Calculated properties

GeSi2C2Sn [P3m1], +1.8% shear strain between [1-100] and [11-20] / HSE12s / calculated Eg 0.0 eV
Ni3Sn4 [C2/m], at 10 GPa / r2SCAN (remark: without LO-TO splitting) / maximum zone-center phonon frequency (no LO-TO splitting) 279 1/cm
MgS [P63/mmc], on the lattice of MgSe / DSH / calculated direct gap Eg,dir 4.034 eV
HfZr2VN4 [I4/mmm] / r2SCAN (remark: not the ground state) / volume per atom 11 Å^3/atom
CaNiSiGe2 [I4mm] / PET-OMat-S (machine-learned potential) / elastic constant C44 41.57 GPa / Poisson's ratio (Voigt–Reuss–Hill average) 0.320 / longitudinal sound velocity vl (polycrystalline) 5.053 km/s / polycrystalline transverse sound velocity 2.599 km/s / Debye temperature (elastic) 332.0 K
In4BAs3Sb2 [Cm] / HSEsol / volume per atom 26 Å^3/atom
barium aluminum oxide (BaAl2O4) [P6322], -1.5% uniaxial strain along [1-100] / r2SCAN+rVV10 / calculated direct gap Eg,dir 4.624 eV; vs measured: BaAl2O4 (P63): optical gap 6.5 eV (roughly, at 10 K, by ultraviolet excitation spectroscopy, on a powder)
Ni3Sn-type Ti3In / LDA (VWN) / density of states within about 0.2 eV of the Fermi energy 1.051 states/eV per atom
ScNiF6 [R-3], at 1.5 GPa / r2SCAN / lattice parameter a 4.989 Å / c lattice constant 13.58 Å / mass density 3.704 g/cc / average nearest-neighbor distance ⟨dNN⟩ 1.905 Å / shortest Sc–X distance (X in the first shell) 2.016 Å / distance from scandium to the furthest atom in its first coordination sphere 2.016 Å
YZrCd2 [P4/mmm] / HSE06 / calculated Eg 0.0 eV
ZnAg3 [Pm-3m] / r2SCAN / lattice parameter a 4.041 Å / mass density 9.792 g/cc / average nearest-neighbor distance ⟨dNN⟩ 2.857 Å
Cd7S2Se2Te3 [C2/m] / PET-OMAD-S (machine-learned potential) / softest optical mode frequency at q = 0 (negative if unstable) 11.69 1/cm
Ag2GeSeTe2 [Cmc21] / PET-OMat-S (machine-learned potential) / formation energy per atom -0.1 eV/atom
Ga2AlNSb2 [P3m1] / PBEsol / volume per atom 23 Å^3/atom
zinc blende mercury(II) telluride, -0.5% uniaxial strain along [110] / r2SCAN / calculated Eg 0.0 eV; vs measured: unstrained HgTe (F-43m): band gap 0.0 eV (300 K)
Pt4Si3Ge [Pm] / r2SCAN / lattice parameter a 5.667 Å / lattice constant b 3.625 Å / c lattice constant 6.008 Å / mass density 12.61 g/cc / average nearest-neighbor distance ⟨dNN⟩ 2.424 Å / cell angle beta (conventional cell) 90.19 deg